DFT results

revPBE predicts that YRe₂SiC [#63] (uniaxial [100] strain of +0.75%) has a density of states within about 0.2 eV of the Fermi energy of 0.429 states/eV per atom.
DFT-PBEsol predicts that HNiS2 [Cmcm] has a density of states within about 0.2 eV of the Fermi energy of 0.317 states/eV per atom.
HSE06@PBE predicts that BAl₂N₃ [#119] has a calculated smallest valence-to-conduction band gap at the same k-point of 4.636 eV.
DFT (LDA) gives WZrS₃Te [#187] (remark: doubtful: it includes the strain energy of another functional's geometry) a formation energy of -1.0 eV/atom.
DFT-PBE gives Ta2MoVC4 [C2/m] (+2% biaxial strain in the (001) plane) a calculated bandgap energy of 0.0 eV.
HSE06@PBE predicts that a 2D sheet of Mo₃S₅Te has a calculated bandgap energy of 1.2 eV.
MACE-MPA-0 (machine-learned potential) predicts that HfZr₂TaN₄ [#99] has a C44 of 76.70 GPa.
DFT-PBEsol predicts that KCrAs₂S₇ [#5] (+1.6% (001) biaxial strain) has a largest single-site spin moment (m_max) of 2.684 μB, a strain energy Es of 2.165 meV per atom and an average in-plane normal stress (+ tensile, − compressive) of 0.932 GPa.
EAM (force field) predicts that Fe₆CoPt [#123] (uniaxial [110] strain of -3.6%) has an atomic volume of 11 Å^3/atom.
DFT-PBEsol predicts that Si₃CGe₂ [#44] has a lattice constant a of 3.599 Å, a unit-cell edge length b of 10.94 Å, a unit-cell edge length c of 5.166 Å, a calculated density of 3.944 g/cm3, an average distance from each atom to its closest neighbor of 2.078 Å and a minimum first-shell distance around C of 1.904 Å.
DFT-r2SCAN predicts that Co₅Pt₂SiGe₃ [#187] (at 6 GPa) (remark: doubtful) has an atomic volume of 13 Å^3/atom.
vdW-DF predicts that Ta₄GeC₃ [#215] has a lowest optical phonon frequency at Γ (imaginary shown as negative) of 97.33 1/cm.
DFT-r2SCAN gives HfZrO4 [P-4m2] (+1.6% biaxial strain in the (001) plane) a calculated smallest valence-to-conduction band gap at the same k-point of 4.519 eV.
RPBE+SOC gives hexagonal MoP (uniaxial [0001] strain of -1.6%) a density of states within about 0.2 eV of the Fermi energy of 0.401 states/eV per atom and a ⟨vF⟩ of 6.042 10⁵ m/s.
DFT (LDA) predicts that MnPS₃ [#12] (uniaxial [010] strain of +2.25%) has a largest single-site spin moment (m_max) of 4.345 μB. Experiment gives unstrained MnPS3 (monoclinic layered, antiferromagnetic, C2/m) an ordered moment of 4.43 μB (for Mn, neutron powder diffraction).
DFT-PBE predicts that ScBiAl₂O₆ [#146] (uniaxial [0001] strain of -0.8%) has an average electron effective mass of 0.62 m_0.